Calculated properties

formula & space group & case & theory & remark & result & observed \\
\hline
Mo$_3$N$_4$Nb & P2/m & uniaxial strain ∥ [001]: -0.5% & r²SCAN & - & density of states within about 0.2 eV of the Fermi level 0.465 states/eV per atom; energy relative to the unstrained cell 0.558 meV/atom; uniaxial stress, positive in tension -3.496 GPa & - \\
FeLa$_2$O$_6$Sn & Fm-3m & at 10 GPa & r²SCAN & - & density of states within about 0.2 eV of the Fermi level 0.594 states/eV per atom; spin polarisation near the Fermi level -91.27 %; largest spin moment on one atom 3.506 μB & - \\
orthorhombic FeS$_2$ & - & (001)-plane biaxial strain: -1% & GGA-PBE & - & lattice constant a 4.392 Å; lattice constant b 5.357 Å; lattice constant c 3.407 Å; density 4.970 g/cm³; mean distance to the nearest neighbour 2.208 Å; shortest distance from S to its first shell of neighbours 2.208 Å & FeS2 (marcasite, Pnnm): a = 4.447, b = 5.429, c = 3.385 Å (single crystal, 160 K, Pnnm setting, single-crystal X-ray diffraction, on the paper's own axes); unstrained FeS2 (marcasite, Pnnm): density = 4.9 g/cm³ (mineral specific gravity) \\
tetragonal HfO$_2$ & - & - & HSE06@PBE & - & calculated band gap 6.50 eV & HfO2 (phase not stated): band gap = 5.8 eV \\
Al$_6$N$_5$P & Cm & - & MACE-MPA-0 (machine-learned potential) & - & energy of formation -1.18 eV/atom & - \\
ZnWO3 & R-3c & - & GGA-PBE & - & volume 11.0 Å³/atom & - \\
CuI$_4$Na$_3$ & R-3m & at 2 GPa & GGA-PBEsol & - & calculated band gap 1.83 eV & - \\
GaNb$_3$ & Pm-3m & - & GGA-PBE & - & energy of formation -0.13 eV/atom & - \\
Cr$_4$Li$_2$O$_7$ & C2/c & - & PBE+U & - & energy of formation -2.09 eV/atom & - \\
PtTi$_4$Zn & C2/m & - & LDA & - & density 8.313 g/cm³; mean distance to the nearest neighbour 2.671 Å; lattice constant a 10.12 Å; lattice constant b 3.091 Å; lattice constant c 6.041 Å; β of the conventional cell 107.2 ° & - \\
BrClCs$_2$ & P4/mmm & (001)-plane biaxial strain: +1.2% & PBE+D3(BJ) & without LO-TO splitting & top optical phonon 118 cm-1 & - \\
B$_2$CoFe & P2$_1$/m & - & MACE-MPA-0 (machine-learned potential) & without LO-TO splitting & top optical phonon 702 cm-1 & - \\